At the r2SCAN+rVV10 level, Pm-3m TbMg(100) on I4/mmm NbGa3(001) shows a work of separation of 3.13 J m⁻², a minimum atom–atom distance between film and substrate of 2.92 Å and a Φ(film) − Φ(substrate) of -1.77 eV. In the lab, CaTiO3 (Pnma) shows a volume of 11.18 Å³/atom (298 K, diffraction). At the r²SCAN level, orthorhombic calcium titanium oxide [Pnma] shows a mean atomic volume of 11.1 Å³ per atom.